HSE run on cubic MgScZn2 (Fm-3m) finished: calculated VBM–CBM gap = 0.00 eV
r²SCAN run on trigonal AlGa2N3 (P3m1) finished: cell volume per atom = 11.1 Å^3/atom
GGA-PBEsol run on RbKLi2Se2 (P4mm), -1.5% biaxial strain in the (110) plane finished: calculated minimum vertical band gap = 2.563 eV
EV93 run on double perovskite Ba2ILiO6 finished: calculated minimum vertical band gap = 3.030 eV
TPSSh run on Tl3BiSe3 (R3m) finished: calculated minimum vertical band gap = 1.174 eV
PET-OMAD-S (machine-learned potential) run on tetragonal SbSnTi2Zr2 (I4mm), keeping the Zr2Ti2BiSb lattice (remark: without LO-TO splitting) finished: highest optical phonon frequency at Γ = 276 1/cm
MACE-MPA-0 (machine-learned potential) run on Cu2InGaTe4 (I-4), +1.5% biaxial strain in the (110) plane (remark: without LO-TO splitting) finished: highest optical phonon frequency at Γ = 175 1/cm
ωB97X run on triclinic Cd2Hg2MgO5 (P1) (remark: doubtful: it includes the strain energy of another functional's geometry) finished: mixing enthalpy with respect to I-4 MgCd4O5 and I-4 MgHg4O5 = -2.508 meV atom⁻¹
rMS-RPBEl run on tetragonal As2HfTi2Zr (I4mm), pressurized to 10 GPa finished: density of states N(E) averaged over approximately E_F ± 0.2 eV = 0.456 states/eV per atom
HLE16 run on rhombohedral BiKS2 (R3m) finished: calculated minimum vertical band gap = 2.451 eV [experiment: BiKS2 (alloy, Fm-3m): band gap 1.23 eV (diffuse reflectance)]
SCAN+rVV10 run on Y2CN2O2 (P-3m1), +2.25% shear strain between [11-20] and [1-100] finished: calculated VBM–CBM gap = 4.16 eV
HSEsol run on tetragonal Cu2SiTi (P4/mmm) (remark: without LO-TO splitting) finished: highest optical phonon frequency at Γ = 422 1/cm